Calculated properties

| compound | space group | case | functional | V/N [Å^3/atom] | lab value |
|---|---|---|---|---|---|
| magnesium zinc tin oxide (Mg7Zn24SnO32) | P1, No. 1 | - | r2SCANh | 12 | - |
| NaSrHfNbO6 | F-43m | - | HSE06 hybrid DFT | 13 | - |
| lanthanum scandium molybdenum oxide (La8Sc7MoO24) | P-1, No. 2 | - | HSE06 hybrid DFT | 13 | - |
| titanium vanadium oxide (TiV2O4) | Fd-3m, No. 227 | - | r2SCANh | 11 | - |
| Ba3Bi2S4Te2 | R-3m, No. 166 | - | vdW-DF-cx | 31 | - |
| tungsten mononitride | Fm-3m, No. 225 | no spin | r2SCAN meta-GGA | 10 | WN (P-6m2): volume = 10.23 Å³/atom (diffraction) |
| RbBaP | Pnma | - | HSE06 hybrid DFT | 37 | - |
| Ba7MgRu16O48 | P31m | - | r2SCAN meta-GGA | 15 | - |
| copper magnesium mercury oxide (CuMg7Hg8O16) | C2/m, No. 12 | - | r2SCANh | 13 | - |
| Ga8Se3Te12 | C2/c, No. 15 | - | r2SCAN+rVV10 | 29 | - |
| NiRh3 intermetallic | Pm-3m, No. 221 | no spin | r2SCAN meta-GGA | 13 | - |
| GaGeTe | R-3m | - | r2SCAN+D4 | 28 | - |
| Sc2RuAl3 intermetallic | P6_3/mmc, No. 194 | - | GGA-PBEsol | 17 | - |
| Fe2IrGa | F-43m | - | r2SCAN meta-GGA | 13 | - |
| Zr4Co2In5 intermetallic | P2/m, No. 10 | - | r2SCAN meta-GGA | 20 | - |
| ordered ZnSn0.5Ge0.5N2 | Pmn2_1, No. 31 | - | r2SCAN meta-GGA | 12 | - |